Computed values

Sc5CuS8 (F-43m) by PET-OMAD-S+D3(BJ) (machine-learned potential) (remark: without LO-TO splitting) => ω_max(Γ) 394 cm^-1
HfTiMoZn (P4mm) by DFT-HSE06 => volume per atom 17.2 Å³/atom
Ca6MgCd3Al2 (I4mm) by DFT-PBEsol => mean density of states in a window of roughly ±0.4 eV centred on E_F 0.608 states/eV per atom, G_H 24.15 GPa, modulus of elasticity (Hill average) 59.07 GPa, ω_max(Γ) of the simulation cell 221.2 cm^-1, ΔE_mix vs. P4/mmm Ca3Mg2Al and P4/mmm Ca3Cd2Al 0.895 meV per atom, Poisson's ratio ν_H in the Hill approximation 0.223
SrCaMnSeO6 (I-4) by DFT-HSE06 (remark: not the ground state) => volume per atom 11.4 Å³/atom
Mg2GeSiP4 (I-4) by PET-OMat-S (machine-learned potential) => elastic modulus C44 47.34 GPa, Poisson's ratio ν_H in the Hill approximation 0.289, v_L (polycrystal) 6.528 km s⁻¹, isotropic aggregate V_S 3.555 km s⁻¹, elastic Debye temperature θ_D 422.1 K
Hf2ZrC2N (I4mm) by PET-OMAD-S (machine-learned potential) => G_H 163.7 GPa, modulus of elasticity (Hill average) 398.2 GPa, elastic modulus C11 444.6 GPa, elastic modulus C12 171.4 GPa, elastic modulus C13 86.75 GPa, elastic modulus C33 528.5 GPa
wurtzite BeO by HISS+SOC => volume per atom 6.8 Å³/atom; vs lab value: volume 6.90 Å³/atom (diffraction)
ZrNbAs2 (P-6m2) by DFT-r2SCAN => density ρ 7.184 g cm⁻³, average nearest-neighbor distance ⟨d_NN⟩ 2.642 Å, length of lattice vector a 3.790 Å, c-axis length 12.41 Å, ⟨d⟩ from the Nb site to its 6 NNs 2.651 Å
ScHfZnGa (P4mm) by DFT-PBEsol => volume per atom 17.6 Å³/atom
TaMoSSe3 (P3m1) by DFT (LDA) => mean density of states in a window of roughly ±0.2 eV centred on E_F 0.440 states/eV per atom
Cu2InGaS4 (I-4), +5.4% shear strain between [001] and [110] by DFT-r2SCAN => theoretical band gap 0.72 eV
Ti2HfVGe2 (P-4m2) by DFT-HSE06 => ΔH_f -0.53 eV per atom
ZnIn2Se4 (P-42m), -1% biaxial strain in the (001) plane by PET-OMat-S (machine-learned potential) => lowest zone-centre optic mode frequency (negative when imaginary) 53.64 cm^-1
ordered Si0.5Ge0.5 (P-4m2), +1% uniaxial strain along [100] by MACE-MPA-0 (machine-learned potential) => volume per atom 21.8 Å³/atom
CrC (Cmcm) by PBEsol+DMFT => largest long-lived d-shell local moment in the paramagnetic state 0.160 μB, maximum instantaneous local moment of a d shell 1.827 μB, effective mass enhancement 1.189
V4ZnAlN2 (P-6m2) by DFT (LDA) => mean density of states in a window of roughly ±0.2 eV centred on E_F 0.624 states/eV per atom
phenacite-type Ge3N4, -3% biaxial strain in the (10-10) plane, other dimensions held by DFT-r2SCAN => lowest zone-centre optic mode frequency (negative when imaginary) 107.8 cm^-1, average high-frequency dielectric constant 4.587, long-wavelength index of refraction (isotropic average) 2.142; vs lab value: unstrained Ge3N4 (Fd-3m): refractive index 2.4 (Brillouin scattering combined with laser ultrasonics)
BaSbO3 (R-3) by QSGW => theoretical smallest direct gap 3.643 eV; vs lab value: BaSbO3 (breathing-distorted cubic perovskite, Fm-3m): smallest direct gap 2.54 eV (powder, 300 K, diffuse reflectance spectroscopy)
ScInN2 (Pmn21) by DFT-r2SCAN => m_e* 0.35 m₀
ZrS (P4/nmm), +2% biaxial strain in the (001) plane, other dimensions held by PET-MAD-S 1.6 (machine-learned potential) (remark: doubtful: it relaxed to a cell whose proportions differ from the given one's by over 8%) => E(ε) − E(0) 14.94 meV per atom, avg. in-plane stress (+ = tension) 6.046 GPa
Cs2TeCl4Br2 (I4/mmm) by DFT-HSE06 => volume per atom 36.2 Å³/atom
AuCu4Sn (F-43m) by HSEsol => theoretical band gap 0.00 eV
CoCu5 (P4/mmm) by optB88-vdW => mean density of states in a window of roughly ±0.2 eV centred on E_F 0.575 states/eV per atom, spin polarization near E_F -47.74 %, maximum local spin moment 1.570 μB
CsRb2Ir3S6 (Cm) by DFT-r2SCAN => volume per atom 21.7 Å³/atom
In3As2 (P-3m1) by HSE03 => volume per atom 26.6 Å³/atom
AlB2N3 (I-4m2), +0.5% biaxial strain in the (001) plane by DFT-r2SCAN => strain perpendicular to the (001) plane -0.277 %
SnBrI3 (P21), at 1 GPa by EV93 => theoretical smallest direct gap 1.609 eV
Ta2PtAl3 (R-3m) by MACE-MPA-0 (machine-learned potential) => volume per atom 15.5 Å³/atom
RuCoNiAl3 (P4mm) by DFT-PBEsol => bulk resistivity at room temperature 9.8 μΩ·cm
HfZrO (P3m1), +1.2% shear strain between [0001] and [1-100] by DFT-r2SCAN => average nearest-neighbor distance ⟨d_NN⟩ 2.302 Å, shortest Zr nearest-neighbour distance 2.329 Å, longest center-to-vertex distance in the Zr coordination polyhedron 2.348 Å
Au3CuAg2 (C2/m), +3% uniaxial strain along [010], other dimensions held by DFT-r2SCAN => average nearest-neighbor distance ⟨d_NN⟩ 2.840 Å, shortest Au nearest-neighbour distance 2.826 Å, longest center-to-vertex distance in the Au coordination polyhedron 2.944 Å
InGaAl2Sb3As (Cm) by DFT (LDA) => ΔH_f -0.18 eV per atom